| Crystal | Symmetry | Case | experiment | Theory | Remark | Conduction band minimum below the vacuum level [eV] |
|---|---|---|---|---|---|---|
| BiSb3Te6 | - | V_Te⁰ (site 5 of 6) in a sheet, 20-atom cell | - | HSE | doubtful: the run may have ended in a false, metastable or unconverged electronic or spin state | 4.3 |
| ilmenite-type ZnSnO3 | R-3 | (0001) surface, 4.8 Å film | - | LDA | - | 4.8 |
| InAl2P3 | I-4m2, tetragonal | (100) facet, 5.9 Å film | - | HSE06@PBE | - | 4.8 |
| ordered Mg0.5Zn0.5O | R3m, rhombohedral | (11-20) facet, 8.1 Å film | - | HSE06@PBE | - | 3.3 |
| zinc-blende indium(III) nitride | - | (110) facet, 5.4 Å film | InN (P63mc): electron affinity 5.8 eV (approximate) | revTPSS | - | 4.5 |
| ordered In0.5Ga0.5Se | P-3m1, trigonal | 2D sheet, 3 layers | - | LDA | doubtful | 5.0 |
| In2NP | P3m1, trigonal | (11-20) facet, 5.8 Å film | - | GGA-PBE | - | 4.6 |
| Bi2OSe2 | - | V_Se⁰ (4-fold site) in a sheet, 20-atom cell | - | PW91 | doubtful | 4.5 |
| CaCuP | P6_3/mmc, hexagonal | (11-20) facet, 8.0 Å film | - | r²SCAN | - | 2.7 |
| Ga4AlN5 | I-4 | (100) surface, 3.5 Å film | - | GGA-PBEsol | - | 4.3 |
| InScS3 | P63/mmc | (10-10) surface, 3.6 Å film | - | GGA-PBE | - | 5.5 |
| silicon dioxide (SiO2) | - | (0001) slab, about 7 Å thick, with Se for the outermost O | - | LDA | - | 4.4 |
| PtTeS | - | 2D sheet | - | rSCAN | - | 4.5 |
| HfSe2 | - | sheet | - | HSE | - | 4.8 |
| α-SnSe | Pnma | sheet, 1 layer | SnSe (orthorhombic (GeS-type, Pnma)): electron affinity 4.03 eV ((100) face, photoemission plus optical absorption) | GGA-PBE | - | 3.6 |
| PbSn3O4 | Amm2 | sheet, 1 layer | - | LDA | doubtful | 2.4 |
| delta-gallium(II) selenide | - | 2D sheet, 2 layers | GaSe (phase not stated): electron affinity 3.35 eV | LDA | - | 4.4 |
| wurtzite HgSe | P63mc | (11-20) surface, 8.7 Å film | - | GGA-PBEsol | - | 4.7 |
| Bi5SbSe9 | - | 2D sheet | - | r²SCAN | doubtful | 5.0 |
| Nowotny–Juza lithium zinc phosphide | - | (110) facet, 6.1 Å film | - | PBE+D3(BJ) | - | 3.5 |
| copper germanium selenide (Cu2GeSe3) | Cc, monoclinic | (010) facet, 17.6 Å film | - | GGA-PBEsol | - | 4.8 |
| baddeleyite-type NbNO | P21/c | (010) surface, 7.5 Å film | - | GGA-PBEsol | - | 2.3 |
| rock-salt aluminium nitride | - | (110) facet, 5.7 Å film | AlN (P63mc): electron affinity 1.9 eV | LDA | - | 3.9 |
| MgZr2O5 | Cmcm, orthorhombic | (001) facet, 15.6 Å film | - | PBE+rVV10L | - | 1.6 |
| In2Ga2AlAs5 | R3m | (11-20) surface, 8.4 Å film | - | r²SCAN | - | 3.9 |
| fluorite calcium difluoride | - | (111) facet, 9.6 Å film | - | GGA-PBE | - | 1.5 |
| BaCuO2 | Cmcm | (001) surface, 8.0 Å film | - | r²SCAN | - | 2.9 |
| WSTe | P-3m1 | sheet, 2 layers | - | LDA | - | 3.4 |
| Cd2HgCl6 | - | V_Cd⁰ in a sheet, 27-atom cell | - | LDA | - | 7.8 |
| rubidium fluoride (RbF) | Fm-3m, cubic | (001) facet, 16.4 Å film | - | LDA | - | 0.9 |
| GeS | - | sheet | - | SCAN | - | 3.3 |
| SnPtS4 | P2/m | sheet, 1 layer | - | LDA | - | 5.2 |